## Zn4LiAu2 [R-3m]
HSE06 results
calculated band gap: 0.00 eV

## GaZn2Au [R3m]
r2SCAN results
resistivity times mean free path, ρλ (along c): 10.75 10⁻¹⁶ Ω m²

## AlGa3PAs3 [Pmm2], ε_biax = -1.5% in the (001) plane
HSE06 results
calculated band gap: 1.83 eV

## CuCdAs [P63mc]
HSEsol results
volume: 20.2 Å³/atom

## Ta2V2WMo [P4mm], on the lattice of Ta2V2WCr
r2SCAN results
remark: without LO-TO splitting
highest zone-center phonon frequency: 306 cm-1

## InAlWO6 [P-31c], +2% biaxial strain in the (0001) plane
r2SCAN results
static dielectric constant: 24.7

## SnTeSe [P1]
vdW-DF3-opt2 results
volume: 28.0 Å³/atom

## beta-TaNO
r2SCAN results
volume: 10.7 Å³/atom
experiment: volume = 10.76 Å³/atom (diffraction)

## ZrNa2Br6 [Fm-3m]
PET-OMat-S (machine-learned potential) results
formation energy: -1.54 eV/atom

## AlCu2Ni2 [I4/mmm], ε_biax = +2% in the (001) plane
PET-OMat-S (machine-learned potential) results
volume: 11.7 Å³/atom

## CoFe2 [C2/m]
HSE06 results
net magnetic moment: 2.62 μB/atom

## Pd2Ta [I4/mmm]
HSE06 results
calculated band gap: 0.00 eV

## ZnTe [P6_422], +2.25% strain applied along the [0001] axis
WC results
calculated smallest direct gap: 0.636 eV
experiment: unstrained ZnTe (cubic, F-43m): band gap = 2.26 eV (300 K)

## WTiSe2Te2 [P-6m2]
HSE06 results
density of states within about 0.2 eV of the Fermi level: 0.148 states/eV per atom

## FeAuBi3 [P21/m]
HSE06 results
volume: 25.7 Å³/atom

## Ag2Se [Pnma]
r2SCAN results
bulk modulus: 65 GPa

## ordered InP0.5Sb0.5 [I-42d]
PBEsol results
formation energy: -0.12 eV/atom

## SnTiHf2C4 [P3m1]
mTASK results
mean electron effective mass: 0.59 m_e

## Ag2MgSiSe4 [I-42m]
LDA results
mean electron effective mass: 0.10 m_e

## Ti2S [P6_3/mmc]
rev-vdW-DF2 results
remark: without LO-TO splitting
highest zone-center phonon frequency: 356 cm-1

## LiNbRhGa [F-43m]
LDA results
mean electron effective mass: 0.25 m_e

## Ni6CuNb [Cmmm], ε_biax = -3% in the (001) plane
vdW-DF2 results
calculated band gap: 0.00 eV

## CdCN2 [I-4m2]
PBEsol results
calculated band gap: 2.12 eV

## Pd2CuSn4 [R-3m]
PBEsol results
density of states within about 0.2 eV of the Fermi level: 0.366 states/eV per atom

## Rb5NaSOTe [P4mm]
PBEsol results
mean electron effective mass: 0.36 m_e

## AlIrOsZr [F-43m]
vdW-DF results
volume: 16.4 Å³/atom

## NiSnSb [R-3m]
r2SCAN results
phonon-limited resistivity at 300 K: 18.5 μΩ cm

## ScAu2Si2 [I4/mmm]
HISS results
lowest optical phonon at the zone centre (negative if imaginary): 33.51 cm⁻¹

## ScBrI2 [C2/m], at 6 GPa
MACE-MPA-0+D3(BJ) (machine-learned potential) results
lowest optical phonon at the zone centre (negative if imaginary): 35.72 cm⁻¹

## MnK2F2Cl4 [I4/mmm]
MACE-MPA-0 (machine-learned potential) results
highest zone-centre vibration of the computed cell: 598.8 cm⁻¹

## wurtzite BP [P6_3mc], +1.6% strain applied along the [0001] axis
r2SCAN results
remark: without LO-TO splitting
highest zone-center phonon frequency: 813 cm-1
experiment: unstrained BP (zinc blende, F-43m): highest zone-centre phonon = 794 cm⁻¹ (300 K, Raman scattering)

## ordered Ba0.75Ca0.25Se [Cmmm]
r2SCAN results
lowest optical phonon at the zone centre (negative if imaginary): 56.23 cm⁻¹
mean lattice thermal conductivity at 300 K: 3.009 W/(m K)
mean lattice thermal conductivity at 300 K with a single isotope of each element: 3.039 W/(m K)